Computed values

P substituting for Te (P(Te)) (site 1 of 2) in Ta2WSe4Te2 in P3m1 (1 of 8 replaced) was studied in r²SCAN+rVV10, where its substitutional energy equals 0.2 eV. In the lab, K2SiF6 (Fm-3m) shows a volume of 14.99 Å³/atom (diffraction). Within r2SCAN meta-GGA, hieratite (K2SiF6) is found to have a volume of 14 Å³/atom. Ge substituting for In (Ge(In)) in rock-salt InTe (1 of 16 replaced) was studied in r²SCAN+SOC, where its density of states within about 0.4 eV of the Fermi energy equals 0.416 states/eV per atom. Within PET-OMat-S (machine-learned potential), Hf2ZrNbN4 in R-3m is found to have a C44 of 176.2 GPa, a Hill-averaged Poisson ratio of 0.277, a speed of sound (longitudinal, polycrystalline) of 6.335 km/s, a transverse wave speed c_T in a polycrystalline solid of 3.517 km/s and a Θ_D (elastic) of 514.8 K. Rh substituting for Co (Rh(Co)) in CaCoSi in P4/nmm (1 of 8 replaced) was studied in r2SCAN meta-GGA, where its substitutional energy equals -1.1 eV. Sc3Ru2Au in P4/mmm was studied in MACE-MPA-0 (machine-learned potential), where its minimum optical phonon frequency ω_min at the Γ point (imaginary modes negative) equals 70.53 1/cm. A (11-20) slab of CsLaTe2 in R3m (t_film = 4.7 Å) was studied in HISS, where its VBM depth below vacuum equals 5.5 eV. The (101) surface of CaNi2Cu4 in I4/mmm (3.8 Å film) was studied in r2SCAN meta-GGA (remark: doubtful), where its density of states within about 0.2 eV of the Fermi energy equals 0.672 states/eV per atom. Within r2SCAN meta-GGA, FeCo3Si4 in R3 is found to have a unit-cell parameter a of 6.226 Å and a c-axis lattice parameter of 7.600 Å. Ga substituting for Au (Ga(Au)) in CrPt6Au in P4/mmm (1 of 4 replaced) was studied in r2SCAN meta-GGA, where its substitutional energy equals -1.8 eV. NaScIn2Cl6 in R3 was studied in HISS, where its calculated widest band gap in the vicinity of the Fermi level equals 4.615 eV and its calculated occupied-unoccupied gap equals 4.615 eV. A (11-20) slab of Ga4AlAs4Sb in R3m (t_film = 8.1 Å) was studied in DFT-LDA, where its VBM depth below vacuum equals 5.1 eV. 1T-TiSSe in P3m1 was studied in r²SCAN+D3(BJ), where its unit-cell parameter a equals 3.467 Å, its c-axis lattice parameter equals 5.887 Å, its density ρ equals 4.304 g/cm3, its nearest-neighbor distance averaged over all atoms equals 2.457 Å and its average interlayer spacing equals 5.887 Å. Within PET-MAD-S 1.6 (machine-learned potential), Sr2ZnPAs in P21/m is found to have a formation enthalpy of -1.1 eV per atom. Within vdW-DF3-opt2, a neutral Sb monovacancy (V(Sb)) (site 1 of 4) in In2AlPSb2 in Cm (36-atom supercell, referenced to the pure elements) (remark: doubtful: it includes the strain energy of another functional's geometry) is found to have a defect formation enthalpy ΔH_f of 1.6 eV. Within HSE12, the (10-10) surface of Mg2Ga in R32 (6.2 Å film) (remark: doubtful: it includes the strain energy of another functional's geometry) is found to have a surface energy γ of 0.7 J/m².